{"compound": "Nb2TiN3", "space_group": "Immm", "method": "DFT (PBE)", "volume [Å³/atom]": 10}
{"compound": "AlSc2N3", "space_group": "I4/mmm", "system": "+1% uniaxial deformation along [110]", "method": "SevenNet-0+D3(BJ) (machine-learned potential)", "energy relative to the unstrained cell [meV/atom]": 1.147, "uniaxial stress, positive in tension [GPa]": 3.514}
{"compound": "ordered Mg0.6Zn0.4O", "space_group": "R-3m", "system": "uniaxial ε_[0001] = +3%, ε⊥ = 0", "method": "DFT-LDA", "mean electron effective mass [m_e]": 0.27}
{"compound": "TiS2", "system": "two-dimensional (2D) nanosheet", "method": "TPSS", "formation energy [eV/atom]": -1.3}
{"compound": "AlFeBi2O6", "space_group": "R3", "system": "(0001) in-plane biaxial strain of +2%", "method": "HSE06 hybrid DFT", "remark": "not the ground state", "largest spin moment on one atom [μB]": 4.194}
{"compound": "Al5Ni4Co", "space_group": "P4/mmm", "system": "+1% uniaxial deformation along [100]", "method": "DFT (PBE)", "density of states within about 0.2 eV of the Fermi level [states/eV per atom]": 0.482}
{"compound": "Co4WNb", "space_group": "F-43m", "system": "-0.75% uniaxial deformation along [110]", "method": "MACE-MPA-0 (machine-learned potential)", "volume [Å³/atom]": 12}
{"compound": "TaCuO3", "space_group": "Cmcm", "lab value": "TaCuO3 (R-3c): band gap = 2.23 eV (powder, diffuse reflectance)", "method": "DFT (PBE)", "calculated band gap [eV]": 1.5}
{"compound": "ordered Sn0.125Si0.375Ge0.5", "space_group": "P-4m2", "system": "-0.8% uniaxial deformation along [001]", "method": "r2SCAN meta-GGA", "remark": "without LO-TO splitting", "highest zone-center phonon frequency [cm-1]": 399}
{"compound": "NbTa2TiN4", "space_group": "R3m", "method": "r2SCAN+SOC", "remark": "doubtful: it includes the strain energy of another functional's geometry", "formation energy [eV/atom]": -1.3}
{"compound": "VTiNb2O8", "space_group": "Cm", "system": "+0.75% uniaxial deformation along [010]", "method": "DFT (PBEsol)", "largest spin moment on one atom [μB]": 1.620, "energy relative to the unstrained cell [meV/atom]": 0.663, "uniaxial stress, positive in tension [GPa]": 1.598}
{"compound": "GaAl3As4", "space_group": "Amm2", "lab value": "Ga0.25Al0.75As (alloy, F-43m): band gap = 2.0 eV (300 K, indirect, Schottky barrier photoresponse)", "method": "GW (G0W0 from PBE)", "calculated band gap [eV]": 1.9}
{"compound": "TiAl", "space_group": "R-3m", "lab value": "TiAl (P4/mmm): formation enthalpy = -72.4 kJ/mol (from fcc Al and alpha-Ti)", "method": "DFT-LDA", "formation energy [eV/atom]": -0.2}
{"compound": "ordered Sr0.5Ca0.5F2", "space_group": "R-3m", "method": "DFT (PBE)", "hole mass (harmonic mean over directions) [m_e]": 3.528}
{"compound": "2H-SiC", "space_group": "P6_3mc", "lab value": "volume = 10.34 Å³/atom (diffraction)", "method": "PET-OMAD-S (machine-learned potential)", "volume [Å³/atom]": 10}
{"compound": "Sn3N4", "space_group": "I-43d", "lab value": "Sn3N4 (γ, spinel, Fd-3m): shear modulus = 64 GPa (nanoindentation)", "method": "PET-MAD-S 1.6 (machine-learned potential)", "shear modulus (Hill average) [GPa]": 44.74, "Young's modulus (Hill average) [GPa]": 116.6, "elastic constant C11 [GPa]": 124.5, "elastic constant C12 [GPa]": 85.40, "elastic constant C44 [GPa]": 77.03}